According to GGA-PBE, LaSi2NbO8 [I-4m2] (+1.5% biaxial strain in the (001) plane) has a theoretical E_g^dir of 2.236 eV.
According to r²SCAN, HfVO4 [P21] (+3% equibiaxial strain in (010)) has a magnetization M of 0.2 μB/atom.
At the GGA-PBEsol level, GeSiN2O [Cm] (+1% biaxial strain in the (001) plane) (remark: doubtful) shows a reciprocal of the direction-averaged inverse hole effective mass of 2.362 m_0.
Experiment gives InGaO3 (P63/mmc) a volume of 11.42 Å³/atom (diffraction). At the MACE-MPA-0 (machine-learned potential) level, InGaO3 [R3c] shows a V/N of 11 Å^3/atom.
According to PET-OMat-S (machine-learned potential), In2Ga3AlN6 [Pm] (+1.5% equibiaxial strain in (001)) has a V/N of 13 Å^3/atom.
At the PET-MAD-S 1.6 (machine-learned potential) level, InGa2NSb2 [I-4m2] shows an enthalpy of formation of 0.1 eV per atom.
At the LDA level, Cr2OSe [P-4m2] (in the ferromagnetic phase) shows a spin polarisation in the vicinity of the Fermi level of 30.16 % and a largest on-site spin moment of 2.138 Bohr magnetons.
At the PBE+D3(BJ) level, an isolated sheet of BiSbS3 shows a theoretical energy band gap of 0.8 eV.
According to GGA-PBE, cubic perovskite barium titanium oxide ([001], [110] shear strain component = +2.25%) has an E_strain of 2.456 meV atom⁻¹ and a σ_shear of 2.700 GPa.
At the WC level, Zr3VCN3 [Amm2] shows a magnetization M of 0.1 μB/atom.
At the GGA-PBE level, PdNi3Si2 [P-3m1] (under 4.5 GPa pressure) shows a lattice parameter along the a axis of 3.930 angstrom, a unit-cell parameter c of 5.232 angstrom, a volumetric mass density of 8.036 g/cc, an average distance from each atom to its closest neighbor of 2.376 angstrom, a shortest Si–neighbor distance in the first coordination shell of 2.269 angstrom and a distance from silicon to the furthest atom in its first coordination sphere of 2.821 angstrom.
According to GGA-PBEsol, HgGe4S5 [I4/mmm] has an enthalpy of formation of -0.2 eV per atom.
At the GGA-PBEsol level, HfW2TiO8 [Cmmm] (+0.5% uniaxial strain along [001]) shows a V/N of 11 Å^3/atom.
In experiments on unstrained Na2CO3 (C2/m), the refractive index is 1.535 (powder). At the GGA-PBE level, monoclinic disodium carbonate (+3% equibiaxial strain in (010)) shows an orientationally averaged electronic relative permittivity ε_r,∞ of 2.293 and a n_avg (long-wavelength limit, mean over directions) of 1.514.
According to GGA-PBEsol, WGa2 [P63/mmc] has a volumetric mass density of 10.79 g/cc, an average distance from each atom to its closest neighbor of 2.527 angstrom, a lattice parameter along the a axis of 3.927 angstrom and a unit-cell parameter c of 14.90 angstrom.
According to GGA-PBE, Ga2Al2N3As [P3m1] has an average DOS within approximately ±0.2 eV of the Fermi level of 0.143 states/eV per atom.
According to HSEsol, Hf2SnSiO8 [I-4m2] has a theoretical E_g^dir of 5.233 eV.
According to PET-MAD-S 1.6+D3(BJ) (machine-learned potential), Mo4S5Te3 [Pm] (+3% axial strain along [010] at fixed cross-section) has an E_strain of 9.320 meV atom⁻¹ and a uniaxial stress (+ tensile, − compressive) of 4.711 GPa.
At the r2SCAN+D3(BJ) level, TaV2ReS8 [P2/m] shows an enthalpy of formation of -0.9 eV per atom.
At the vdW-DF-cx level, AuLiZn2 [Fm-3m] shows an average DOS within approximately ±0.2 eV of the Fermi level of 0.252 states/eV per atom, a Fermi-surface average of v_F of 12.64 10⁵ m/s, an arithmetic mean of the Voigt and Reuss shear moduli of 26.12 GPa, a Young's modulus (Voigt–Reuss–Hill average) of 71.63 GPa, a single-crystal elastic constant C11 of 98.46 GPa and a single-crystal elastic constant C12 of 89.65 GPa.
At the GGA-PBEsol level, WS2 [Fd-3m] (on the lattice of SnS2) shows a single-crystal elastic constant C11 of 19.91 GPa, a single-crystal elastic constant C12 of -12.33 GPa and a single-crystal elastic constant C44 of 8.15 GPa.
According to LDA, HfZr4N5 [R-3m] has an average DOS within approximately ±0.2 eV of the Fermi level of 0.341 states/eV per atom.
According to GGA-PBEsol, Pb2SnTiO6 [Pmm2] has an electron effective mass of 0.59 m_0.
According to WC, VNbN2 [P3m1] (under 3 GPa pressure) has an average DOS within approximately ±0.2 eV of the Fermi level of 0.541 states/eV per atom and a Fermi-surface average of v_F of 2.677 10⁵ m/s.
According to LDA, IrCoNiSi6 [Imm2] has a volumetric mass density of 6.605 g/cc, an average distance from each atom to its closest neighbor of 2.311 angstrom, a lattice parameter along the a axis of 3.809 angstrom, a unit cell dimension b of 5.508 angstrom, a unit-cell parameter c of 11.46 angstrom and an average distance from the Ir site to its 8 nearest neighbors of 2.436 angstrom.
At the GGA-PBEsol level, LaMoP3 [Ama2] shows a V/N of 23 Å^3/atom.
At the GGA-PBE level, AuAgHg2 [Fm-3m] shows a minimum optical phonon frequency ω_min at the Γ point (imaginary modes negative) of 62.48 cm-1.
According to GGA-PBE, Na2YAuCl6 [Fm-3m] (under 4 GPa pressure) has an electron effective mass of 0.42 m_0.
At the GGA-PBE level, NaMg2Ta3O10 [P4/mmm] shows a reciprocal of the direction-averaged inverse hole effective mass of 1.822 m_0.
At the PBE+U level, Eu2Ag2Pb [P42/mnm] shows a V/N of 29 Å^3/atom.
According to GGA-PBE, Mg2CdZn3O6 [P3m1] has a V/N of 13 Å^3/atom.
At the EAM (force field) level, TaW2 [Fmmm] (under biaxial strain of +2.4% in the (001) plane, other dimensions fixed) (remark: without LO-TO splitting) shows a highest Γ-point phonon frequency of 188 cm-1.